First-principles data

PBEsol predicts that monoclinic PtCu3Al6 (space group Pm, no. 6) has an a of 5.020 Å, a b-axis lattice constant of 4.152 Å, a lattice constant c of 7.167 Å, a mass per unit volume of 6.088 g cm⁻³, a mean nearest-neighbor separation of 2.468 Å and an interaxial angle β in the conventional cell of 90.33 deg. Measurements on YBa2Cu3O7 (Pmmm) find a = 3.82, b = 3.88, c = 11.662 Å (diffraction, on the paper's own axes). Measurements on unstrained YBa2Cu3O7 (Pmmm) find a density of 6.3 g/cm³ (oxygen content 7-x). r2SCAN predicts that Y-123 (YBa2Cu3O7) (+2% uniaxial strain along [100]) has an a of 3.889 Å, a b-axis lattice constant of 3.847 Å, a lattice constant c of 11.57 Å, a mass per unit volume of 6.389 g cm⁻³, a mean nearest-neighbor separation of 2.085 Å and a shortest Y–neighbor distance in the first coordination shell of 2.396 Å. LDA gives trigonal InGaAlP3 (space group P3m1, no. 156) a calculated min. direct gap of 1.082 eV. PBE gives tetragonal PbZrO3 (space group P4mm, no. 99) (-2.25% biaxial strain in the (001) plane) (remark: without LO-TO splitting) a highest-frequency Γ mode without LO–TO splitting of 567 cm^-1. MACE-MPA-0 (machine-learned potential) gives hexagonal CdIn2SnO6 (space group P-6m2, no. 187) a C44 of 34.33 GPa and a ν_VRH of 0.415. SevenNet-0+D3(BJ) (machine-learned potential) gives orthorhombic ordered InAs0.2Sb0.8 (space group Imm2, no. 44) a Debye temperature from elastic wave velocities of 150.6 K. MACE-MPA-0 (machine-learned potential) predicts that tetragonal TiVC2 (space group P4/mmm, no. 123) has a C44 of 156.7 GPa, a ν_VRH of 0.242, an aggregate compressional wave velocity VP of 10.34 km s⁻¹, an isotropic aggregate VS of 6.028 km s⁻¹ and a Debye temperature from elastic wave velocities of 940.5 K. LDA gives CuMgO2 (space group P-6m2) a formation energy per atom of -1.82 eV per atom. PBE gives InGa3Al2N6 (space group P-4m2) (-1.5% biaxial strain in the (001) plane) an a of 3.188 Å, a lattice constant c of 13.99 Å, a mass per unit volume of 5.396 g cm⁻³, a mean nearest-neighbor separation of 1.951 Å, a shortest Ga–neighbor distance in the first coordination shell of 1.957 Å and a distance from Ga to its farthest first-shell neighbor of 1.972 Å. PBE predicts that Cs2Ge2Cl3Br3 (space group Cm) has a calculated min. direct gap of 0.348 eV. r2SCAN predicts that monoclinic Y2FeCoO6 (space group P21/c, no. 14) has a largest local magnetic moment (spin contribution) of 3.990 μ_B. PBE gives triclinic Mg2Zn2Si4P3N5 (space group P1, no. 1) (+2% uniaxial strain along [100]) a mean atomic volume of 14.0 Å^3/atom. GFN1-xTB (tight binding) predicts that rhombohedral ordered In0.6Ga0.4P (space group R3m, no. 160) has a lowest zone-center optical phonon frequency (negative if imaginary) of 37.11 cm^-1. MACE-MPA-0 (machine-learned potential) predicts that monoclinic ordered Na0.5Li0.5AlO2 (space group Pc, no. 7) (+1% biaxial strain in the (100) plane) has a mean atomic volume of 12.0 Å^3/atom. PBE predicts that hexagonal Au2CuSn (space group P-6m2, no. 187) has a mean atomic volume of 20.8 Å^3/atom. HSE06@PBE predicts that orthorhombic BaH2 (space group Pnma, no. 62) (-1.2% uniaxial strain along [100]) has a calculated VBM–CBM gap of 3.56 eV. Experimentally, LaPd3B (Pm-3m) at ambient pressure has a volume of 15.13 Å³/atom (diffraction). PET-MAD-S 1.6 (machine-learned potential) gives LaPd3B (space group Pm-3m) (at 16 GPa) a mean atomic volume of 15.1 Å^3/atom. PET-OMat-S (machine-learned potential) predicts that CsMo2O6 (space group Fd-3m) has a mean atomic volume of 15.7 Å^3/atom. PBE predicts that InCu7O4 (space group C2/m) has an a of 6.435 Å, a b-axis lattice constant of 6.066 Å, a lattice constant c of 9.217 Å, a mass per unit volume of 5.832 g cm⁻³, a mean nearest-neighbor separation of 1.912 Å and an interaxial angle β in the conventional cell of 99.22 deg. PBEsol predicts that trigonal ordered ZnS0.5Se0.5 (space group P3m1, no. 156) (+3% biaxial strain in the (0001) plane) has an E_strain of 15.08 meV per atom and an average in-plane stress (σxx + σyy)/2 (tensile > 0) of 3.865 GPa. HSE06+D3(BJ) gives cubic Na3AsSe4 (space group I-43m, no. 217) (on the lattice of Na3PSe4) a calculated VBM–CBM gap of 1.29 eV. When Au (Fm-3m) is measured, the bulk modulus is 171 GPa (isothermal). PBE gives face-centered cubic Au an incompressibility of 139 GPa. SevenNet-0+D3(BJ) (machine-learned potential) gives SrZrO2I2 (space group P4mm) a lowest zone-center optical phonon frequency (negative if imaginary) of 55.07 cm^-1. WC predicts that hexagonal LaOs3Si2 (space group P6/mmm, no. 191) has a formation energy per atom of -0.38 eV per atom. PBE gives trigonal ZrSi5C3Ge3 (space group P3m1, no. 156) (remark: doubtful: it includes the strain energy of another functional's geometry) a formation energy per atom of 0.14 eV per atom. PBEsol gives tetragonal Ba2RuNbO6 (space group P4/mmm, no. 123) (at 7.5 GPa) a DOS near EF (about ±0.2 eV) of 0.311 states/eV per atom, a spin polarization near EF of -17.37 % and a largest local magnetic moment (spin contribution) of 0.530 μ_B. PBEsol predicts that tetragonal MnCo7 (space group P4/mmm, no. 123) (+1.2% biaxial strain in the (001) plane) has a DOS near EF (about ±0.2 eV) of 1.464 states/eV per atom, a spin polarization near EF of -23.23 %, a largest local magnetic moment (spin contribution) of 1.720 μ_B, an E_strain of 2.629 meV per atom and an average in-plane stress (σxx + σyy)/2 (tensile > 0) of 3.547 GPa. PBE gives monoclinic Ca2HfRuO6 (space group C2/m, no. 12) a mass per unit volume of 6.089 g cm⁻³, a mean nearest-neighbor separation of 2.080 Å, an a of 9.597 Å, a b-axis lattice constant of 5.638 Å, a lattice constant c of 5.607 Å and an interaxial angle β in the conventional cell of 125.0 deg. rigid-ion Morse (force field) predicts that BaSrZr2O6 (space group P4/mmm) (+5.4% shear strain between [100] and [001]) has an E_strain of 10.09 meV per atom and a shear stress of 4.114 GPa. PBEsol predicts that NaHF2 (space group R-3m) has a lowest zone-center optical phonon frequency (negative if imaginary) of 152.5 cm^-1 and a mean high-frequency relative permittivity of 1.726. PW91 gives a nanosheet of CaMg2Br6 (remark: doubtful: it includes the strain energy of another functional's geometry) a formation energy per atom of -1.82 eV per atom. PBE predicts that tetragonal PtCu (space group P4/mmm, no. 123) (at 9 GPa) has a mean atomic volume of 13.4 Å^3/atom.